DFT results

According to r²SCAN+rVV10, an isolated sheet of Te₂As₂S [No. 166] (layer count 3) has an ionization energy of 4.88 eV.
According to r²SCAN, Sr2Bi3 [Pnna] has a lattice constant a of 15.67 Å, a lattice constant b of 6.856 Å and a lattice constant c of 6.654 Å. As measured, it has a = 15.631, b = 6.793, c = 6.599 Å (diffraction, on the paper's own axes).
According to vdW-DF2, a substitutional Se impurity at the Cl site (next to 6 Cs) in Cs₃Ag₂Cl₃Br₂ [No. 69] (site fraction 1/9) (remark: doubtful: the result may have an error that comes from the set-up or the analysis) has a largest spin moment on one atom of 0.471 μB.
At the GGA-PBEsol level, the (1 1 0) surface plane of MnCoPt₂Ni₂ [No. 10] (d_slab = 13.7 Å) shows a surface energy of 2.33 J/m2.
According to LDA, neutral antisite Ga on the I sublattice (next to 2 Ga, 3 K and 1 Na) in K₂NaGaI₄ [No. 10] (32-atom supercell) has a net spin moment of the cell of 2 μB and a largest spin moment on one atom of 0.876 μB.
At the MACE-MPA-0 (machine-learned potential) level, SnSeO₅ [No. 15] shows a shear modulus (Hill average) of 25.76 GPa, a Young's modulus (Hill average) of 66.41 GPa, a highest zone-centre vibration of the computed cell of 835.4 cm⁻¹, a Poisson's ratio (Hill average) of 0.289, a longitudinal speed of sound in a polycrystal of 4.478 km/s and a transverse speed of sound in a polycrystal of 2.441 km/s.
At the r²SCAN level, MAX-phase V₂GaC shows a lattice constant a of 2.917 Å and a lattice constant c of 12.79 Å. In the lab, it shows a = 2.937, c = 12.875 Å (295 K, powder XRD).
At the r²SCAN level, the (1 1 1) surface plane of WRh₃ [No. 221] (d_slab = 11.0 Å) shows a mean distance to the nearest neighbour of 2.604 Å, a distance between the film's outermost nuclei of 8.784 Å and a shortest distance between two atoms of 2.552 Å.